Benchmark for brannerite-type ZnV2O6 (C2/m)

Static dielectric constant. Calculations give 22 with r²SCAN+rVV10, 18.9 with r²SCAN, 22.2 with PBEsol and 19.6 with r²SCAN+U. In the lab it is 14.6 (polycrystal, microwave dielectric measurement).

Highest zone-center phonon (calculated without LO-TO splitting). Calculations give 947 cm⁻¹ with r²SCAN+U, 935 cm⁻¹ with r²SCAN+rVV10, 950 cm⁻¹ with r²SCAN and 912.9 cm⁻¹ with PBEsol. In the lab it is 914 cm⁻¹ (powder, Raman).